{"compound": "GaLiCs₂H₄F₂", "space_group": "No. 12", "system": "uniaxial [001] strain of -2%", "method": "DFT (PBEsol)", "εs": 9}
{"compound": "B1 AgCl", "measured": "static permittivity 11.2 (298 K)", "method": "DFT-LDA", "εs": 11}
{"compound": "SrSe", "space_group": "No. 225", "measured": "static permittivity 8.5", "method": "DFT-LDA", "εs": 11}
{"compound": "KH2PO3S", "space_group": "Cm", "system": "+1% biaxial strain in the (010) plane", "method": "DFT (PBEsol)", "εs": 7}